Relaxed structures from a DFT study of In on Bi's site in Bi2Te3 (R-3m)

They can include metastable forms and reference structures, such as a clean host or a free molecule. Learned potentials proposed many of the starting structures, and made any amorphous part.

A periodic cell (Bi19InTe30, charge -2), relaxed in r2SCAN+rVV10:
50
Lattice="-10.9873 3.8061 0 -2.1975 6.3435 -10.4599 -2.1975 -8.8809 -10.4599" pbc="T T T"
Bi -13.19 -0.032 -18.888
Bi -8.764 0.045 -18.863
Te -11.004 -1.314 -17.146
Te -6.609 -1.304 -17.127
Te -13.196 2.47 -17.139
Te -8.803 2.48 -17.13
Te -13.163 -2.475 -14.272
Te -8.768 -2.477 -14.273
Te -4.359 -2.479 -14.272
Te -10.925 1.342 -14.3
Te -6.555 1.313 -14.284
Te -8.785 5.115 -14.266
Te -13.163 5.118 -14.249
Bi -10.985 -3.772 -12.537
Bi -6.572 -3.786 -12.523
Bi -8.726 0.02 -12.486
Bi -4.385 0.019 -12.522
Bi -13.125 0.054 -12.543
Bi -11.042 3.768 -12.464
Bi -6.596 3.841 -12.539
Bi -13.212 7.643 -12.543
Te -8.784 -5.07 -10.469
Te -4.362 -5.069 -10.527
Te -10.976 -1.261 -10.481
Te -6.595 -1.262 -10.485
Te -2.226 -1.273 -10.457
Te -8.791 2.54 -10.463
Te -4.403 2.536 -10.457
Te -11.009 6.341 -10.461
Te -6.602 6.339 -10.481
Bi -2.18 -6.312 -8.38
Bi -8.75 -2.587 -8.396
In -4.395 -2.536 -8.422
Bi -11.03 1.22 -8.377
Bi -6.572 1.208 -8.365
Bi -2.272 1.206 -8.355
Bi -8.819 5.054 -8.418
Bi -4.402 5.065 -8.414
Te -6.626 3.765 -6.678
Te -2.222 3.768 -6.668
Te -2.192 -3.883 -6.635
Te -8.814 -0.067 -6.648
Te -4.446 0.015 -6.559
Te -11.034 3.737 -6.649
Te -2.182 -1.233 -3.833
Te -8.776 2.592 -3.816
Te -4.383 2.598 -3.802
Bi -6.613 1.25 -2.07
Bi -2.207 1.359 -2.006
Te -10.99 3.809 -0.021

A periodic cell (Bi19InTe30), relaxed in r2SCAN+rVV10:
50
Lattice="-10.9873 3.8061 0 -2.1975 6.3435 -10.4599 -2.1975 -8.8809 -10.4599" pbc="T T T"
Bi -13.192 -0.013 -18.856
Bi -8.789 -0.011 -18.868
Te -10.999 -1.303 -17.132
Te -6.611 -1.31 -17.115
Te -13.201 2.496 -17.126
Te -13.161 -2.5 -14.276
Te -8.754 -2.487 -14.262
Te -4.366 -2.481 -14.283
Te -6.568 1.335 -14.271
Te -10.967 1.312 -14.249
Te -13.166 5.129 -14.229
Te -8.8 5.122 -14.238
Bi -10.978 -3.787 -12.523
Bi -6.58 -3.753 -12.503
Bi -13.164 0.014 -12.54
Bi -8.782 0.028 -12.532
Bi -4.397 0.014 -12.513
Bi -11.012 3.827 -12.476
Bi -6.609 3.836 -12.509
Bi -13.183 7.636 -12.495
Te -8.789 -5.063 -10.469
Te -10.981 -1.257 -10.475
Te -8.785 2.543 -10.457
Te -4.406 2.536 -10.461
Te -10.989 6.348 -10.453
Te -6.587 6.347 -10.46
Te -4.395 -4.919 -10.369
Te -6.546 -1.296 -10.444
Te -2.238 -1.281 -10.436
Bi -2.191 -6.361 -8.407
Bi -8.772 -2.551 -8.414
In -4.408 -2.62 -8.397
Bi -11.011 1.25 -8.411
Bi -6.616 1.246 -8.395
Bi -2.208 1.224 -8.414
Bi -8.79 5.056 -8.399
Bi -4.395 5.057 -8.397
Te -4.427 -0.172 -6.772
Te -6.573 -3.839 -6.741
Te -2.258 -3.833 -6.741
Te -8.823 -0.054 -6.654
Te -2.22 3.747 -6.663
Te -11.009 3.761 -6.657
Te -6.611 3.757 -6.646
Te -2.18 -1.201 -3.792
Te -8.769 2.582 -3.8
Te -4.364 2.584 -3.819
Bi -6.579 1.3 -2.062
Bi -2.189 1.286 -2.087
Te -0.007 0.007 -0.009

A periodic cell (Bi19InTe30, charge -1, atomic moments summing to 0.6 μB), relaxed in r2SCAN+rVV10:
50
Lattice="-10.9873 3.8061 0 -2.1975 6.3435 -10.4599 -2.1975 -8.8809 -10.4599" pbc="T T T"
Bi -13.195 -0.028 -18.88
Bi -8.78 0.018 -18.869
Te -11.004 -1.307 -17.139
Te -6.615 -1.307 -17.126
Te -13.207 2.481 -17.141
Te -13.17 -2.487 -14.269
Te -8.765 -2.483 -14.267
Te -4.367 -2.485 -14.275
Te -10.951 1.321 -14.259
Te -6.565 1.322 -14.271
Te -13.174 5.119 -14.238
Te -8.802 5.116 -14.25
Bi -10.988 -3.778 -12.531
Bi -6.575 -3.772 -12.513
Bi -13.152 0.032 -12.534
Bi -8.751 0.018 -12.503
Bi -4.398 0.011 -12.512
Bi -11.031 3.795 -12.471
Bi -6.603 3.842 -12.523
Bi -13.208 7.64 -12.527
Te -8.794 -5.069 -10.467
Te -4.388 -5.009 -10.46
Te -10.983 -1.263 -10.477
Te -6.574 -1.283 -10.464
Te -8.793 2.54 -10.455
Te -4.413 2.534 -10.46
Te -11.005 6.343 -10.455
Te -6.601 6.343 -10.469
Te -2.238 -1.278 -10.444
Bi -2.193 -6.341 -8.405
Bi -8.765 -2.572 -8.406
In -4.397 -2.565 -8.386
Bi -11.025 1.237 -8.396
Bi -6.602 1.226 -8.384
Bi -2.243 1.217 -8.387
Bi -8.812 5.056 -8.412
Bi -4.405 5.06 -8.412
Te -2.233 -3.858 -6.694
Te -6.59 -3.848 -6.707
Te -8.826 -0.062 -6.652
Te -4.442 -0.073 -6.657
Te -11.027 3.75 -6.655
Te -6.623 3.758 -6.667
Te -2.228 3.755 -6.668
Te -2.187 -1.205 -3.803
Te -8.78 2.587 -3.809
Te -4.38 2.587 -3.806
Bi -6.606 1.274 -2.067
Bi -2.202 1.343 -2.025
Te -0.008 0.003 -0.013

A periodic cell (Bi37InTe57, charge -2), relaxed in r2SCAN+rVV10:
95
Lattice="-4.3949 10.1496 -10.4599 -15.3822 3.8061 0 -4.3949 12.687 10.4599" pbc="T T T"
Te -4.397 10.142 -10.449
Bi -17.589 12.683 -8.416
Bi -13.184 12.698 -8.407
Bi -8.794 12.696 -8.418
Te -4.402 7.605 -6.695
Te -15.386 11.424 -6.693
Te -10.988 11.428 -6.693
Te -6.6 11.423 -6.697
Te -17.582 15.226 -6.702
Te -13.186 15.229 -6.691
Te -8.791 15.24 -6.685
Te -8.787 17.758 -3.753
Te -10.984 6.339 -3.748
Te -6.584 6.336 -3.746
Te -17.573 10.15 -3.743
Te -13.184 10.152 -3.749
Te -8.785 10.154 -3.747
Te -4.386 10.152 -3.748
Te -15.378 13.968 -3.745
Te -10.981 13.954 -3.747
Te -6.591 13.954 -3.742
Te -17.569 17.763 -3.74
Te -13.191 17.751 -3.739
Bi -13.188 5.071 -2.036
Bi -8.773 5.077 -2.031
Bi -4.383 5.152 -1.959
Bi -15.383 8.879 -2.03
Bi -10.974 8.892 -2.033
Bi -6.567 8.892 -2.019
Bi -17.563 12.702 -2.015
Bi -13.154 12.699 -2.037
Bi -8.722 12.655 -1.958
Bi -19.76 16.486 -2.012
Bi -15.421 16.464 -1.965
Bi -11.007 16.466 -2.036
Bi -6.601 16.486 -2.034
Bi -17.579 20.296 -2.026
Bi -13.2 20.259 -2.032
Bi -8.812 20.29 -2.038
Te -10.99 3.8 0.007
Te -6.594 3.804 0.004
Te -2.198 3.804 0.007
Te -13.185 7.606 0.004
Te -8.788 7.608 0.001
Te -4.393 7.623 -0.012
Te -15.382 11.421 0.011
Te -10.986 11.411 0.001
Te -6.577 11.407 -0.012
Te -17.587 15.217 -0.003
Te -13.181 15.221 0.014
Te -8.788 15.222 0.011
Te -19.779 19.024 0.023
Te -15.38 19.032 0.024
Te -10.986 19.028 0.019
Te -21.976 22.831 0.013
Te -17.58 22.834 0.022
Te -13.183 22.837 0.016
Bi -15.387 6.346 2.044
Bi -13.174 10.139 2.047
In -4.396 10.146 2.034
Bi -10.987 13.935 2.046
Bi -13.214 17.741 2.045
Bi -8.796 17.74 2.049
Bi -15.398 21.558 2.05
Bi -10.999 21.555 2.043
Bi -10.973 6.344 2.05
Bi -6.576 6.408 2.084
Bi -8.725 10.124 2.084
Bi -17.582 10.208 2.084
Bi -15.446 13.914 2.086
Bi -6.555 13.913 2.091
Bi -17.643 17.711 2.094
Bi -19.782 21.564 2.051
Te -15.377 8.877 3.76
Te -10.987 8.875 3.763
Te -6.615 8.865 3.803
Te -17.558 12.668 3.812
Te -13.176 12.674 3.763
Te -8.782 12.67 3.778
Te -19.786 16.511 3.812
Te -15.398 16.474 3.779
Te -10.994 16.476 3.765
Te -6.601 16.491 3.77
Te -17.584 20.302 3.769
Te -13.193 20.29 3.768
Te -15.376 11.409 6.713
Te -10.988 11.406 6.722
Te -6.594 11.408 6.712
Te -17.578 15.214 6.711
Te -13.18 15.212 6.717
Te -8.788 15.218 6.714
Te -19.776 19.032 6.707
Bi -15.381 13.946 8.431
Bi -10.958 13.975 8.431
Bi -6.609 13.97 8.421

A periodic cell (Bi37InTe57), relaxed in r2SCAN+rVV10:
95
Lattice="-4.3949 10.1496 -10.4599 -15.3822 3.8061 0 -4.3949 12.687 10.4599" pbc="T T T"
Te -4.396 10.152 -10.456
Bi -17.584 12.683 -8.414
Bi -13.19 12.687 -8.412
Bi -8.794 12.687 -8.412
Te -4.4 7.611 -6.7
Te -15.387 11.417 -6.695
Te -10.991 11.416 -6.697
Te -6.597 11.419 -6.697
Te -17.581 15.226 -6.697
Te -13.186 15.232 -6.694
Te -8.792 15.228 -6.69
Te -10.982 6.344 -3.76
Te -13.18 10.148 -3.762
Te -17.579 10.154 -3.756
Te -8.784 10.152 -3.752
Te -4.392 10.151 -3.763
Te -10.969 13.95 -3.75
Te -15.38 13.959 -3.754
Te -6.59 13.956 -3.755
Te -17.575 17.761 -3.756
Te -13.19 17.761 -3.751
Te -8.793 17.764 -3.759
Te -6.586 6.349 -3.75
Bi -13.181 5.077 -2.044
Bi -8.786 5.079 -2.038
Bi -4.391 5.086 -2.031
Bi -15.375 8.881 -2.046
Bi -10.982 8.882 -2.039
Bi -6.587 8.893 -2.036
Bi -17.574 12.695 -2.041
Bi -13.176 12.689 -2.038
Bi -8.772 12.685 -2.023
Bi -19.775 16.496 -2.042
Bi -15.393 16.489 -2.024
Bi -10.986 16.497 -2.042
Bi -6.594 16.501 -2.041
Bi -17.582 20.307 -2.046
Bi -13.184 20.303 -2.042
Bi -8.79 20.304 -2.043
Te -10.987 3.807 0.004
Te -6.592 3.814 0.006
Te -2.199 3.814 0.007
Te -13.186 7.614 0.002
Te -8.788 7.614 0.002
Te -15.382 11.414 -0.006
Te -10.984 11.42 0.003
Te -6.533 11.387 0.037
Te -17.636 15.193 0.031
Te -13.188 15.224 -0.001
Te -8.793 15.222 0.004
Te -19.781 19.036 -0.003
Te -15.39 19.032 -0.002
Te -10.99 19.031 0.003
Te -21.977 22.839 0.001
Te -17.581 22.838 0.001
Te -13.19 22.839 0.008
Te -4.395 7.718 0.063
Bi -15.389 6.345 2.048
Bi -10.991 6.343 2.043
Bi -13.19 10.149 2.045
Bi -8.784 10.148 2.046
In -4.406 10.11 2.018
Bi -17.587 10.156 2.048
Bi -6.596 13.939 2.036
Bi -15.399 13.954 2.036
Bi -10.998 13.952 2.049
Bi -17.592 17.745 2.031
Bi -13.195 17.759 2.043
Bi -8.795 17.754 2.045
Bi -19.786 21.559 2.046
Bi -15.395 21.559 2.048
Bi -10.996 21.564 2.044
Bi -6.594 6.351 2.054
Te -19.781 16.381 3.645
Te -6.529 8.924 3.68
Te -17.654 12.733 3.671
Te -15.388 8.89 3.766
Te -10.984 8.885 3.761
Te -13.202 12.689 3.763
Te -8.794 12.691 3.766
Te -15.391 16.491 3.758
Te -10.995 16.496 3.763
Te -6.594 16.482 3.762
Te -17.594 20.284 3.762
Te -13.192 20.297 3.764
Te -15.392 11.425 6.694
Te -10.985 11.429 6.7
Te -6.596 11.426 6.707
Te -17.58 15.226 6.7
Te -13.182 15.225 6.704
Te -8.79 15.252 6.722
Te -19.778 19.016 6.698
Bi -15.385 13.96 8.416
Bi -10.992 13.962 8.432
Bi -6.586 13.961 8.432

A periodic cell (Bi37InTe57, charge -1, atomic moments summing to 0.6 μB), relaxed in r2SCAN+rVV10:
95
Lattice="-4.3949 10.1496 -10.4599 -15.3822 3.8061 0 -4.3949 12.687 10.4599" pbc="T T T"
Te -4.395 10.148 -10.455
Bi -17.586 12.685 -8.419
Bi -13.185 12.694 -8.413
Bi -8.791 12.689 -8.421
Te -4.4 7.608 -6.7
Te -15.384 11.421 -6.697
Te -10.986 11.423 -6.7
Te -6.596 11.42 -6.7
Te -17.58 15.227 -6.702
Te -13.179 15.234 -6.698
Te -8.789 15.233 -6.696
Te -10.982 6.342 -3.758
Te -13.179 10.149 -3.76
Te -17.575 10.152 -3.752
Te -8.782 10.153 -3.751
Te -4.387 10.153 -3.758
Te -15.376 13.962 -3.753
Te -8.787 17.759 -3.758
Te -6.583 6.342 -3.749
Te -10.97 13.95 -3.749
Te -6.588 13.955 -3.75
Te -17.573 17.762 -3.748
Te -13.19 17.752 -3.748
Bi -13.184 5.074 -2.042
Bi -8.779 5.079 -2.038
Bi -4.385 5.134 -1.985
Bi -15.377 8.88 -2.043
Bi -10.976 8.887 -2.04
Bi -6.574 8.891 -2.029
Bi -17.567 12.697 -2.032
Bi -13.161 12.694 -2.043
Bi -8.74 12.666 -1.987
Bi -19.767 16.492 -2.028
Bi -15.412 16.472 -1.993
Bi -10.995 16.48 -2.044
Bi -6.595 16.493 -2.039
Bi -17.578 20.303 -2.038
Bi -13.19 20.278 -2.043
Bi -8.799 20.297 -2.043
Te -10.987 3.804 0.003
Te -6.592 3.807 0.001
Te -2.195 3.808 0.002
Te -13.184 7.61 0
Te -8.786 7.612 -0.002
Te -4.391 7.661 0.013
Te -15.379 11.417 -0.003
Te -10.984 11.415 -0.001
Te -6.556 11.396 0.01
Te -17.612 15.204 0.013
Te -13.182 15.221 0.002
Te -8.79 15.222 0.006
Te -19.779 19.031 0.009
Te -15.384 19.032 0.007
Te -10.987 19.029 0.008
Te -21.975 22.836 0.005
Te -17.579 22.836 0.01
Te -13.185 22.837 0.006
Bi -15.386 6.347 2.044
Bi -10.979 6.344 2.044
Bi -13.18 10.143 2.043
Bi -10.992 13.943 2.044
Bi -13.201 17.75 2.04
Bi -8.794 17.747 2.044
Bi -19.783 21.564 2.046
Bi -15.395 21.559 2.046
Bi -10.996 21.559 2.039
Bi -6.578 6.379 2.056
Bi -8.754 10.138 2.059
In -4.397 10.144 2.065
Bi -17.585 10.181 2.052
Bi -15.42 13.937 2.052
Bi -6.577 13.927 2.057
Bi -17.615 17.73 2.057
Te -6.567 8.895 3.736
Te -17.605 12.7 3.735
Te -19.783 16.458 3.735
Te -15.384 8.886 3.759
Te -10.983 8.88 3.76
Te -13.191 12.682 3.759
Te -8.788 12.68 3.769
Te -15.393 16.483 3.764
Te -10.993 16.485 3.762
Te -6.596 16.485 3.762
Te -17.588 20.292 3.762
Te -13.191 20.294 3.763
Te -15.383 11.417 6.701
Te -10.986 11.415 6.708
Te -6.593 11.415 6.705
Te -17.577 15.219 6.703
Te -13.18 15.221 6.707
Te -8.787 15.24 6.717
Te -19.775 19.024 6.699
Bi -15.379 13.954 8.421
Bi -10.968 13.971 8.424
Bi -6.601 13.967 8.419

A periodic cell (Bi19InTe30), relaxed in HSE06:
50
Lattice="-10.9873 3.8061 0 -2.1975 6.3435 -10.4599 -2.1975 -8.8809 -10.4599" pbc="T T T"
Bi -13.19 -0.014 -18.865
Bi -8.787 -0.012 -18.878
Te -10.995 -1.296 -17.161
Te -13.196 2.504 -17.157
Te -6.607 -1.303 -17.143
Te -4.371 -2.488 -14.252
Te -13.163 -2.508 -14.247
Te -8.757 -2.492 -14.233
Te -10.971 1.305 -14.221
Te -6.572 1.329 -14.242
Te -13.168 5.121 -14.201
Te -8.802 5.117 -14.209
Bi -10.978 -3.787 -12.514
Bi -6.582 -3.753 -12.494
Bi -13.165 0.014 -12.532
Bi -8.784 0.029 -12.523
Bi -4.398 0.016 -12.503
Bi -11.012 3.826 -12.468
Bi -6.611 3.837 -12.5
Bi -13.184 7.635 -12.486
Te -8.79 -5.064 -10.468
Te -10.98 -1.259 -10.476
Te -8.786 2.542 -10.456
Te -4.407 2.538 -10.461
Te -10.989 6.346 -10.454
Te -6.586 6.347 -10.461
Te -4.396 -4.917 -10.368
Te -6.545 -1.296 -10.445
Te -2.238 -1.281 -10.436
Bi -2.19 -6.36 -8.415
Bi -8.77 -2.551 -8.423
In -4.408 -2.619 -8.405
Bi -11.01 1.248 -8.421
Bi -6.614 1.245 -8.404
Bi -2.207 1.224 -8.423
Bi -8.787 5.056 -8.409
Bi -4.395 5.057 -8.405
Te -6.571 -3.834 -6.77
Te -2.256 -3.825 -6.769
Te -4.423 -0.165 -6.8
Te -8.819 -0.047 -6.683
Te -11.005 3.769 -6.688
Te -6.609 3.762 -6.675
Te -2.218 3.756 -6.691
Te -2.184 -1.208 -3.761
Te -8.773 2.575 -3.772
Te -4.368 2.577 -3.79
Bi -6.581 1.301 -2.052
Bi -2.191 1.287 -2.078
Te -0.007 0.007 -0.009

A periodic cell (Bi19InTe30, charge -1, net moment 1 μB), relaxed in HSE06:
50
Lattice="-10.9873 3.8061 0 -2.1975 6.3435 -10.4599 -2.1975 -8.8809 -10.4599" pbc="T T T"
Bi -13.194 -0.029 -18.889
Bi -8.777 0.017 -18.879
Te -11 -1.3 -17.168
Te -6.611 -1.3 -17.154
Te -13.202 2.489 -17.171
Te -13.172 -2.496 -14.241
Te -8.767 -2.488 -14.239
Te -4.371 -2.493 -14.244
Te -10.956 1.314 -14.231
Te -6.569 1.315 -14.242
Te -13.177 5.111 -14.21
Te -8.804 5.111 -14.221
Bi -10.988 -3.778 -12.523
Bi -6.578 -3.772 -12.503
Bi -13.153 0.031 -12.525
Bi -8.753 0.019 -12.493
Bi -4.399 0.012 -12.503
Bi -11.031 3.795 -12.463
Bi -6.606 3.842 -12.513
Bi -13.21 7.639 -12.518
Te -8.795 -5.069 -10.466
Te -4.389 -5.007 -10.459
Te -10.982 -1.265 -10.477
Te -6.573 -1.283 -10.466
Te -8.794 2.54 -10.454
Te -4.413 2.536 -10.459
Te -11.005 6.34 -10.456
Te -6.6 6.343 -10.47
Te -2.238 -1.278 -10.444
Bi -2.193 -6.34 -8.414
Bi -8.763 -2.572 -8.416
In -4.397 -2.565 -8.394
Bi -11.023 1.236 -8.406
Bi -6.6 1.225 -8.394
Bi -2.242 1.217 -8.396
Bi -8.809 5.055 -8.421
Bi -4.405 5.061 -8.42
Te -6.588 -3.843 -6.735
Te -2.231 -3.849 -6.722
Te -8.823 -0.055 -6.681
Te -4.438 -0.066 -6.685
Te -11.022 3.757 -6.686
Te -6.621 3.763 -6.695
Te -2.226 3.764 -6.697
Te -2.191 -1.213 -3.773
Te -8.784 2.58 -3.782
Te -4.384 2.58 -3.778
Bi -6.608 1.275 -2.058
Bi -2.203 1.344 -2.016
Te -0.009 0.003 -0.013

A periodic cell (Bi19InTe30, charge -2), relaxed in HSE06:
50
Lattice="-10.9873 3.8061 0 -2.1975 6.3435 -10.4599 -2.1975 -8.8809 -10.4599" pbc="T T T"
Bi -13.191 -0.032 -18.9
Bi -8.765 0.051 -18.869
Te -11.009 -1.313 -17.179
Te -6.605 -1.296 -17.163
Te -13.192 2.479 -17.172
Te -8.821 2.471 -17.144
Te -10.939 1.337 -14.264
Te -13.164 -2.483 -14.241
Te -8.773 -2.483 -14.241
Te -4.366 -2.485 -14.239
Te -6.562 1.308 -14.249
Te -13.162 5.108 -14.221
Te -8.779 5.117 -14.243
Bi -10.987 -3.771 -12.528
Bi -6.574 -3.782 -12.51
Bi -8.726 0.018 -12.47
Bi -4.385 0.02 -12.514
Bi -13.128 0.051 -12.531
Bi -6.6 3.843 -12.53
Bi -13.217 7.64 -12.535
Bi -11.042 3.765 -12.45
Te -8.787 -5.07 -10.469
Te -4.371 -5.076 -10.528
Te -10.978 -1.263 -10.481
Te -6.598 -1.253 -10.49
Te -2.218 -1.272 -10.466
Te -8.793 2.538 -10.464
Te -4.401 2.538 -10.459
Te -11.001 6.343 -10.465
Te -6.599 6.339 -10.485
Bi -2.176 -6.307 -8.386
Bi -8.741 -2.589 -8.405
In -4.396 -2.543 -8.433
Bi -11.03 1.215 -8.385
Bi -6.567 1.211 -8.374
Bi -2.269 1.206 -8.37
Bi -8.817 5.052 -8.432
Bi -4.402 5.065 -8.427
Te -2.171 -3.889 -6.656
Te -8.804 -0.06 -6.683
Te -11.028 3.744 -6.685
Te -6.622 3.775 -6.707
Te -2.224 3.776 -6.702
Te -4.437 0.039 -6.599
Te -2.184 -1.247 -3.797
Te -8.779 2.585 -3.784
Te -4.385 2.601 -3.762
Bi -6.615 1.246 -2.061
Bi -2.208 1.368 -1.989
Te -0.004 0 -0.023

A periodic cell (Bi19InTe30), relaxed in DD-RSH-CAM:
50
Lattice="-10.9873 3.8061 0 -2.1975 6.3435 -10.4599 -2.1975 -8.8809 -10.4599" pbc="T T T"
Bi -13.192 -0.013 -18.856
Bi -8.789 -0.011 -18.868
Te -10.999 -1.303 -17.132
Te -6.611 -1.31 -17.115
Te -13.201 2.496 -17.126
Te -13.161 -2.5 -14.276
Te -8.754 -2.487 -14.262
Te -4.366 -2.481 -14.283
Te -6.568 1.335 -14.271
Te -10.967 1.312 -14.249
Te -13.166 5.129 -14.229
Te -8.8 5.122 -14.238
Bi -10.978 -3.787 -12.523
Bi -6.58 -3.753 -12.503
Bi -13.164 0.014 -12.54
Bi -8.782 0.028 -12.532
Bi -4.397 0.014 -12.513
Bi -11.012 3.827 -12.476
Bi -6.609 3.836 -12.509
Bi -13.183 7.636 -12.495
Te -8.789 -5.063 -10.469
Te -10.981 -1.257 -10.475
Te -8.785 2.543 -10.457
Te -4.406 2.536 -10.461
Te -10.989 6.348 -10.453
Te -6.587 6.347 -10.46
Te -4.395 -4.919 -10.369
Te -6.546 -1.296 -10.444
Te -2.238 -1.281 -10.436
Bi -2.191 -6.361 -8.407
Bi -8.772 -2.551 -8.414
In -4.408 -2.62 -8.397
Bi -11.011 1.25 -8.411
Bi -6.616 1.246 -8.395
Bi -2.208 1.224 -8.414
Bi -8.79 5.056 -8.399
Bi -4.395 5.057 -8.397
Te -4.427 -0.172 -6.772
Te -6.573 -3.839 -6.741
Te -2.258 -3.833 -6.741
Te -8.823 -0.054 -6.654
Te -2.22 3.747 -6.663
Te -11.009 3.761 -6.657
Te -6.611 3.757 -6.646
Te -2.18 -1.201 -3.792
Te -8.769 2.582 -3.8
Te -4.364 2.584 -3.819
Bi -6.579 1.3 -2.062
Bi -2.189 1.286 -2.087
Te -0.007 0.007 -0.009

A periodic cell (Bi19InTe30, charge -1, net moment 1 μB), relaxed in DD-RSH-CAM:
50
Lattice="-10.9873 3.8061 0 -2.1975 6.3435 -10.4599 -2.1975 -8.8809 -10.4599" pbc="T T T"
Bi -13.195 -0.028 -18.88
Bi -8.78 0.018 -18.869
Te -11.004 -1.307 -17.139
Te -6.615 -1.307 -17.126
Te -13.207 2.481 -17.141
Te -13.17 -2.487 -14.269
Te -8.765 -2.483 -14.267
Te -4.367 -2.485 -14.275
Te -10.951 1.321 -14.259
Te -6.565 1.322 -14.271
Te -13.174 5.119 -14.238
Te -8.802 5.116 -14.25
Bi -10.988 -3.778 -12.531
Bi -6.575 -3.772 -12.513
Bi -13.152 0.032 -12.534
Bi -8.751 0.018 -12.503
Bi -4.398 0.011 -12.512
Bi -11.031 3.795 -12.471
Bi -6.603 3.842 -12.523
Bi -13.208 7.64 -12.527
Te -8.794 -5.069 -10.467
Te -4.388 -5.009 -10.46
Te -10.983 -1.263 -10.477
Te -6.574 -1.283 -10.464
Te -8.793 2.54 -10.455
Te -4.413 2.534 -10.46
Te -11.005 6.343 -10.455
Te -6.601 6.343 -10.469
Te -2.238 -1.278 -10.444
Bi -2.193 -6.341 -8.405
Bi -8.765 -2.572 -8.406
In -4.397 -2.565 -8.386
Bi -11.025 1.237 -8.396
Bi -6.602 1.226 -8.384
Bi -2.243 1.217 -8.387
Bi -8.812 5.056 -8.412
Bi -4.405 5.06 -8.412
Te -2.233 -3.858 -6.694
Te -6.59 -3.848 -6.707
Te -8.826 -0.062 -6.652
Te -4.442 -0.073 -6.657
Te -11.027 3.75 -6.655
Te -6.623 3.758 -6.667
Te -2.228 3.755 -6.668
Te -2.187 -1.205 -3.803
Te -8.78 2.587 -3.809
Te -4.38 2.587 -3.806
Bi -6.606 1.274 -2.067
Bi -2.202 1.343 -2.025
Te -0.008 0.003 -0.013

A periodic cell (Bi19InTe30, charge -2), relaxed in DD-RSH-CAM:
50
Lattice="-10.9873 3.8061 0 -2.1975 6.3435 -10.4599 -2.1975 -8.8809 -10.4599" pbc="T T T"
Bi -13.19 -0.032 -18.888
Bi -8.764 0.045 -18.863
Te -11.004 -1.314 -17.146
Te -6.609 -1.304 -17.127
Te -13.196 2.47 -17.139
Te -8.803 2.48 -17.13
Te -13.163 -2.475 -14.272
Te -8.768 -2.477 -14.273
Te -4.359 -2.479 -14.272
Te -10.925 1.342 -14.3
Te -6.555 1.313 -14.284
Te -8.785 5.115 -14.266
Te -13.163 5.118 -14.249
Bi -10.985 -3.772 -12.537
Bi -6.572 -3.786 -12.523
Bi -8.726 0.02 -12.486
Bi -4.385 0.019 -12.522
Bi -13.125 0.054 -12.543
Bi -11.042 3.768 -12.464
Bi -6.596 3.841 -12.539
Bi -13.212 7.643 -12.543
Te -8.784 -5.07 -10.469
Te -4.362 -5.069 -10.527
Te -10.976 -1.261 -10.481
Te -6.595 -1.262 -10.485
Te -2.226 -1.273 -10.457
Te -8.791 2.54 -10.463
Te -4.403 2.536 -10.457
Te -11.009 6.341 -10.461
Te -6.602 6.339 -10.481
Bi -2.18 -6.312 -8.38
Bi -8.75 -2.587 -8.396
In -4.395 -2.536 -8.422
Bi -11.03 1.22 -8.377
Bi -6.572 1.208 -8.365
Bi -2.272 1.206 -8.355
Bi -8.819 5.054 -8.418
Bi -4.402 5.065 -8.414
Te -6.626 3.765 -6.678
Te -2.222 3.768 -6.668
Te -2.192 -3.883 -6.635
Te -8.814 -0.067 -6.648
Te -4.446 0.015 -6.559
Te -11.034 3.737 -6.649
Te -2.182 -1.233 -3.833
Te -8.776 2.592 -3.816
Te -4.383 2.598 -3.802
Bi -6.613 1.25 -2.07
Bi -2.207 1.359 -2.006
Te -10.99 3.809 -0.021
